tetragonal ordered Sn<sub>0.5</sub>Ge<sub>0.5</sub>As (I-42d), on the lattice of ZnGeAs2; HSE; calculated electronic band gap 0.00 eV
orthorhombic Be<sub>4</sub>SO<sub>3</sub> (Amm2), +2% biaxial strain in the (001) plane, other dimensions held; r²SCAN+D3(BJ); calculated electronic band gap 3.60 eV
orthorhombic AlWTi (Cmcm), on the lattice of VWAl; HSE; calculated electronic band gap 0.00 eV
tetragonal PtBa<sub>2</sub>Se (P4/mmm); RS-DDH; calculated electronic band gap 1.88 eV
SrY2F8 (C2/m); SCAN; calculated electronic band gap 7.82 eV
3R-MoSe<sub>2</sub>, +1.5% uniaxial strain along [11-20]; PBEsol+DMFT; calculated electronic band gap 0.86 eV [expt.: MoSe2 (R3m): optical gap = 1.54 eV (nanostructure, 1 layer, photoluminescence)]
Na2MnSnS4 (I-4), +1% biaxial strain in the (001) plane; LDA; calculated electronic band gap 1.28 eV [expt.: unstrained NaSn0.5Mn0.5S2 (alloy, trigonal, R-3m): band gap = 0.7 eV]
tetragonal RuTi<sub>2</sub> (P4/mmm); HSE12; calculated electronic band gap 0.00 eV
orthorhombic AuZnRbS<sub>2</sub> (Cmme); RS-DDH; calculated electronic band gap 3.29 eV
InB3N4 (Cm), +1% biaxial strain in the (001) plane, other dimensions held; evGW@r²SCAN; calculated electronic band gap 1.96 eV
tetragonal PbZrBa<sub>2</sub>O<sub>6</sub> (I4/m); vdW-DF-cx; calculated electronic band gap 1.71 eV
monoclinic PbK<sub>6</sub>GeSe<sub>6</sub> (Cm); HSE; calculated electronic band gap 1.95 eV
CrCdGaF6 (P312); r²SCAN; calculated electronic band gap 2.88 eV
trigonal GaNbF<sub>6</sub> (P312); HSE03; calculated electronic band gap 3.84 eV
tetragonal ZnY<sub>6</sub>GeN<sub>8</sub> (P-42m); HSE; calculated electronic band gap 1.48 eV
trigonal MgRaAsH (P3m1); PBEsol+SOC; calculated electronic band gap 1.69 eV